Simulation summary

compound  space group  case  method  result  measured
cubic lithium silver bromide (LiAg₃Br₄)  Pm3̄m, no. 221  -  DFT (PBEsol)  conduction-band effective mass 0.20 mₑ  -
cubic nickel silicide (NiSi₂)  Fm3̄m, no. 225  at 8 GPa  DFT (PBEsol)  cell volume per atom 12 A^3/atom  NiSi2 (Fm-3m) at ambient pressure: volume = 13.17 Å³/atom (diffraction)
Lu  P63/mmc  -  DFT (PBEsol)  cell volume per atom 28 A^3/atom  volume = 29.50 Å³/atom (diffraction)
Cu2Al3  P-3m1  -1% biaxial strain in the (0001) plane  DFT (r2SCAN)  cell volume per atom 14 A^3/atom  -
AlPSe4  I-4  -  vdW-DF-C09  cell volume per atom 25 A^3/atom  -
antifluorite Li₂S  -  +3% shear strain between [110] and [001]  GW (G0W0@PBE)  theoretical smallest valence-to-conduction band gap at the same k-point 5.994 eV  -
SiOs  Pm-3m  -  rev-vdW-DF2  cell volume per atom 13 A^3/atom  SiOs (P213): volume = 13.22 Å³/atom (diffraction)
orthorhombic niobium titanium carbide (Nb₂TiC₃)  Immm, no. 71  -  PET-OMAD-S (machine-learned potential)  K0 261 GPa  -
B2 ScAg  Pm-3m  +1% uniaxial strain along [001]  DFT (PBEsol)  crystallographic density Dx 6.555 g/cm^3; average nearest-neighbor distance 2.930 Å; shortest Sc–X distance (X in the first shell) 2.930 Å; longest Sc–X distance (X = first-shell neighbor) 2.930 Å; average transverse strain -0.441 %  -
WC-type NbN  P-6m2  +1% uniaxial strain along [11-20]  DFT (PBE)  cell volume per atom 11 A^3/atom  unstrained NbN (P-6m2): volume = 10.44 Å³/atom (diffraction)
trigonal titanium tantalum carbide (Ti₂TaC₃)  P3̄m1, no. 164  -  DFT (PBEsol)  crystallographic density Dx 8.426 g/cm^3; average nearest-neighbor distance 2.168 Å; cell length a 3.080 Å; unit-cell parameter c 7.503 Å; ⟨d⟩ from the Ti site to its 6 NNs 2.165 Å  -
tetragonal magnesium zinc telluride (Mg₂ZnTe₃)  I4̄m2, no. 119  -  DFT (PBEsol)  theoretical smallest valence-to-conduction band gap at the same k-point 1.749 eV  -